Simulation summary

When Ti2C (space group R-3m) is calculated with PBEsol, the phonon-limited resistivity at 300 K along the best direction is 20.18 μΩ cm, the ratio of the highest to the lowest resistivity by direction is 1.92, the phonon-limited resistivity at 77 K by Ziman's formula is 1.80 μΩ cm, the rise of the phonon-limited resistivity with temperature at 300 K is 0.44 % per K, the Drude lifetime of the electrons at 300 K is 15.1 fs and the plasma energy in PBEsol is 3.67 eV.
We ran PBEsol on ScRhPd4H4 (space group Cmmm) and found that its phonon-limited resistivity at 300 K along the best direction is 22.18 μΩ cm, its ratio of the highest to the lowest resistivity by direction is 1.60, its phonon-limited resistivity at 77 K by Ziman's formula is 2.83 μΩ cm, its rise of the phonon-limited resistivity with temperature at 300 K is 0.498 % per K, its Drude lifetime of the electrons at 300 K is 13.0 fs and its plasma energy in PBEsol is 3.58 eV.
When ZrBe2 (space group P63/mmc) is calculated with PBEsol, the phonon-limited resistivity at 300 K along the best direction is 37.93 μΩ cm, the ratio of the highest to the lowest resistivity by direction is 1.73, the phonon-limited resistivity at 77 K by Ziman's formula is 4.82 μΩ cm, the rise of the phonon-limited resistivity with temperature at 300 K is 0.43 % per K, the Drude lifetime of the electrons at 300 K is 17.1 fs and the plasma energy in PBEsol is 2.55 eV.
When Ba2Pt (space group R-3m) is calculated with r²SCAN, the phonon-limited resistivity at 300 K along the best direction is 20.74 μΩ cm.
We ran PBEsol on Ca3MgN (space group P63/mmc) and found that its phonon-limited resistivity at 300 K along the best direction is 23.82 μΩ cm, its ratio of the highest to the lowest resistivity by direction is 2.10, its phonon-limited resistivity at 77 K by Ziman's formula is 6.47 μΩ cm, its rise of the phonon-limited resistivity with temperature at 300 K is 0.36 % per K, its Drude lifetime of the electrons at 300 K is 15.6 fs and its plasma energy in PBEsol is 2.93 eV.
When BaAuGe (space group Fmm2) is calculated with r²SCAN, the phonon-limited resistivity at 300 K along the best direction is 66.34 μΩ cm.
We ran PBEsol on Sc2CCl (space group P63/mmc) and found that its phonon-limited resistivity at 300 K along the best direction is 19.43 μΩ cm, its ratio of the highest to the lowest resistivity by direction is 13.71, its phonon-limited resistivity at 77 K by Ziman's formula is 1.88 μΩ cm, its rise of the phonon-limited resistivity with temperature at 300 K is 0.444 % per K, its Drude lifetime of the electrons at 300 K is 14.8 fs and its plasma energy in PBEsol is 3.43 eV.
When Y2CuSi3 (space group Imm2) is calculated with PBEsol, the phonon-limited resistivity at 300 K along the best direction is 19.83 μΩ cm, the ratio of the highest to the lowest resistivity by direction is 1.69, the phonon-limited resistivity at 77 K by Ziman's formula is 2.85 μΩ cm, the rise of the phonon-limited resistivity with temperature at 300 K is 0.39 % per K, the Drude lifetime of the electrons at 300 K is 13.9 fs and the plasma energy in PBEsol is 3.88 eV.
When Zr2PdH2 (space group I4/mmm) is calculated with r²SCAN, the phonon-limited resistivity at 300 K along the best direction is 50.57 μΩ cm.
When LiCu2 (space group R-3m) is calculated with PBEsol, the phonon-limited resistivity at 300 K along the best direction is 3.62 μΩ cm, the ratio of the highest to the lowest resistivity by direction is 3.04 and the resistivity at 300 K of a square wire 8 nm wide is 7.9 μΩ cm.
We ran r²SCAN on iridium ditelluride (space group C2/m) and found that its phonon-limited resistivity at 300 K along the best direction is 20.91 μΩ cm, its ratio of the highest to the lowest resistivity by direction is 4.07, its phonon-limited resistivity at 77 K by Ziman's formula in r2SCAN is 5.29 μΩ cm, its rise of the phonon-limited resistivity with temperature at 300 K in r2SCAN is 0.354 % per K, its Drude lifetime of the electrons at 300 K in r2SCAN is 36.8 fs and its plasma energy in r2SCAN is 2.10 eV. Experiment gives IrTe2 (P-3m1) a plasma energy of 4.84 eV (single crystal, in the basal plane, 300 K, reflectance).
We ran PBEsol on BaCoIrGe2 (space group I-4m2) and found that its phonon-limited resistivity at 300 K along the best direction is 14.33 μΩ cm, its ratio of the highest to the lowest resistivity by direction is 2.53, its phonon-limited resistivity at 77 K by Ziman's formula is 4.44 μΩ cm, its rise of the phonon-limited resistivity with temperature at 300 K is 0.35 % per K, its Drude lifetime of the electrons at 300 K is 24.8 fs and its plasma energy in PBEsol is 2.87 eV.